Computed values

* magnesium chromium gallium sulfide (MgCrGaS₄) (Imma): GW (G0W0 from r²SCAN) calculated widest gap near the Fermi level 1.824 eV, calculated gap between filled and empty levels 1.824 eV
* ramsdellite titanium(IV) oxide: HSE06 calculated widest gap near the Fermi level 4.126 eV, calculated gap between filled and empty levels 4.126 eV; vs observed: TiO2 (TiO2(B)): band gap = 3.0 eV (n-type)
* monoclinic HfO2 (P21/c), As substituting for O (3-fold site), 1 in 16: SCAN+rVV10 (remark: doubtful) calculated widest gap near the Fermi level 1.492 eV; vs observed: undoped HfO2 (monoclinic, P21/c): band gap = 5.7 eV
* lanthanum silver tin sulfide (La₃AgSnS₇) (P6₃), arsenic incorporated on the sulfur sublattice (As_S) (site 3 of 3), 1 in every 28 substituted: PBEsol calculated widest gap near the Fermi level 1.177 eV, calculated gap between filled and empty levels 0.198 eV
* chalcopyrite AgAlS2 (I-42d), Cu substituting for Al, 1 in 10: PBEsol calculated widest gap near the Fermi level 1.613 eV, calculated gap between filled and empty levels 0.000 eV; vs observed: undoped AgAlS2 (chalcopyrite, I-42d): band gap = 3.13 eV
* potassium tribromide (R3̄m), tellurium incorporated on the bromine sublattice (Te_Br) (2-fold site), 1 in every 24 substituted: HSE06 (remark: doubtful: the run may have ended in a false, metastable or unconverged electronic or spin state) calculated widest gap near the Fermi level 1.283 eV, calculated gap between filled and empty levels 0.000 eV
* antimony sulphoiodide (C2/m): LDA calculated widest gap near the Fermi level 1.208 eV, calculated gap between filled and empty levels 1.208 eV; vs observed: SbSI (phase not stated): optical gap = 1.95 eV (single crystal, light polarized perpendicular to spontaneous polarization, optical absorption)
* bismuth orthotantalate (P1̄): SCAN+rVV10 calculated widest gap near the Fermi level 3.275 eV, calculated gap between filled and empty levels 3.275 eV; vs observed: band gap = 2.77 eV (powder, UV-visible diffuse reflectance)
* ordered Cd₀.₇₅Hg₀.₂₅Te (Amm2), selenium incorporated on the tellurium sublattice (Se_Te) (next to 4 Cd), 1 in every 16 substituted: r²SCAN+D3(BJ)-ATM calculated widest gap near the Fermi level 0.617 eV, calculated gap between filled and empty levels 0.617 eV; vs observed: Cd0.75Hg0.25Te (alloy, F-43m): optical gap = 1.15 eV (film, electrodeposited as x = 0.72, annealed at 300 C with Hg loss, optical absorption)
* CdZn5SeTe5 (P3m1), neutral Cd vacancy, 48-atom cell: LDA calculated widest gap near the Fermi level 1.008 eV, calculated gap between filled and empty levels 0.000 eV
* ordered In₀.₂₅Ga₀.₅Al₀.₂₅As (Pmm2), cadmium incorporated on the indium sublattice (Cd_In), 1 in every 4 substituted: HSE06 calculated widest gap near the Fermi level 0.817 eV, calculated gap between filled and empty levels 0.000 eV
* Ba2In2O5 (C2/m), K substituting for Ba, 25% K: HSE06 calculated widest gap near the Fermi level 2.409 eV, calculated gap between filled and empty levels 2.409 eV, net spin moment of the cell 1 μB, largest spin moment on one atom 0.552 μB; vs observed: Ba2In2O5 (Ima2): optical gap = 2.94 eV (at an unstated temperature, by diffuse reflectance spectroscopy, on a polycrystal)
* calcium yttrium oxide (CaY₂O₄) (Cmcm), vanadium incorporated on the yttrium sublattice, 1 in every 8 substituted: DD-r²SCANH calculated widest gap near the Fermi level 4.700 eV, calculated gap between filled and empty levels 4.700 eV, net spin moment of the cell 2 μB, largest spin moment on one atom 1.655 μB
* CsGeBrI₂ (P1): HSE06 calculated widest gap near the Fermi level 0.853 eV, calculated gap between filled and empty levels 0.853 eV
* strontium aluminum vanadium oxide (SrAlVO₅) (C2/c): PBEsol calculated widest gap near the Fermi level 2.309 eV, calculated gap between filled and empty levels 2.309 eV
* cadmium zinc telluride (Cd₂ZnTe₃) (Pm): TM calculated widest gap near the Fermi level 0.994 eV, calculated gap between filled and empty levels 0.994 eV
* ordered CdS₀.₅Se₀.₅ (Pmm2): HSE06 calculated widest gap near the Fermi level 1.675 eV, calculated gap between filled and empty levels 1.675 eV
* magnesium bismuth oxide (MgBi₂O₆) (P4₂/mnm), antimony incorporated on the bismuth sublattice (Sb_Bi), 6.25% Sb doping: HSE06 calculated widest gap near the Fermi level 1.284 eV, calculated gap between filled and empty levels 1.284 eV; vs observed: undoped MgBi2O6 (P42/mnm): optical gap = 1.61 eV (diffuse reflectance)
* beryllium cadmium selenide (BeCdSe₂) (P4̄m2): DD-RSH-CAM calculated widest gap near the Fermi level 2.879 eV, calculated gap between filled and empty levels 2.879 eV
* alpha-Ga₄GeO₈ (C2/m), molybdenum incorporated on the gallium sublattice (Mo_Ga) (4-fold site), 8.33% Mo doping: HSE06 calculated widest gap near the Fermi level 2.956 eV, calculated gap between filled and empty levels 1.009 eV, net spin moment of the cell 1 μB, largest spin moment on one atom 0.581 μB
* ordered AlP₀.₈Sb₀.₂ (I4̄): DD-RSH-CAM calculated widest gap near the Fermi level 2.200 eV, calculated gap between filled and empty levels 2.200 eV
* HfTiGe2O8 (Imm2), neutral Ge vacancy (site 1 of 2), 24-atom cell: PBEsol calculated widest gap near the Fermi level 1.335 eV, calculated gap between filled and empty levels 0.000 eV
* CoPSe (Pca21): DSH calculated widest gap near the Fermi level 1.965 eV, calculated gap between filled and empty levels 1.965 eV
* cesium silver zirconium fluoride (CsAgZrF₆) (P312), neutral interstitial oxygen (Oᵢ), calculated in a cell of 27 atoms: MS-B86bl calculated widest gap near the Fermi level 3.383 eV, calculated gap between filled and empty levels 0.330 eV